First-principles data

* TiV2Ga3 in Cmmm, +2.4% uniaxial strain along [010], other dimensions held: DFT-r2SCAN lowest optical phonon at the zone centre (negative if imaginary) 166.5 cm⁻¹
* rhombohedral GaAl<sub>3</sub>P<sub>2</sub>Bi<sub>2</sub> in R3m, biaxial ε<sub>∥</sub> = -0.75%, (0001) plane: DFT-PBEsol lowest optical phonon at the zone centre (negative if imaginary) 24.69 cm⁻¹
* cubic CoIrMnSi in F-43m, at 12 GPa: DFT-HSE06 (remark: without LO-TO splitting) top optical phonon 313 cm⁻¹
* CaSnN2 in I-42d: DFT (LDA) hole mass (harmonic mean over directions) 0.676 m_e
* tetragonal Sn<sub>2</sub>ZnY in P4/nmm, biaxial ε<sub>∥</sub> = -1%, (001) plane: DFT-HSE06 density of states within about 0.2 eV of the Fermi level 0.366 states/eV per atom, energy relative to the unstrained cell 1.622 meV/atom, mean in-plane stress, positive in tension -1.179 GPa
* orthorhombic TiZr<sub>2</sub>HfN<sub>4</sub> in Cmmm: MACE-MPA-0 (machine-learned potential) bulk modulus 259 GPa
* rhombohedral W<sub>2</sub>Nb<sub>3</sub> in R-3m: PET-OMAD-S (machine-learned potential) elastic constant C44 63.31 GPa, Poisson's ratio (Hill average) 0.366, longitudinal speed of sound in a polycrystal 4.631 km/s, transverse speed of sound in a polycrystal 2.131 km/s, elastic Debye temperature 279.3 K
* monoclinic SnMgP<sub>2</sub>O<sub>8</sub> in C2/m, -1.5% equibiaxial strain in (100), other strain components zero: DFT-HSE06 theoretical band gap 5.1 eV
* rhombohedral In<sub>2</sub>Ir<sub>3</sub>Zr<sub>2</sub> in R-3m: DFT-PBEsol lowest optical phonon at the zone centre (negative if imaginary) 71.88 cm⁻¹
* monoclinic wolframite-type WCuO<sub>4</sub>, biaxial ε<sub>∥</sub> = +1%, (010) plane: PET-OMat-S (machine-learned potential) (remark: not the ground state; without LO-TO splitting) top optical phonon 853 cm⁻¹ [expt.: unstrained WCuO4 (P-1): highest zone-centre phonon 905.9 cm⁻¹ (single crystal, Raman scattering)]
* rhombohedral CuAgF<sub>6</sub> in R-3: TASK net moment 0.0 μB per atom
* Fe3O4 in Fd-3m, at 5 GPa: DFT-PBEsol density of states within about 0.4 eV of the Fermi level 0.843 states/eV per atom, spin polarisation near the Fermi level -93.05 %, largest spin moment on one atom 3.114 μB [expt.: Fe3O4 (Fd-3m) at ambient pressure: ordered moment 4 μB (powder, for Fe, 298 K, A (tetrahedral) site, room temperature uncertain)]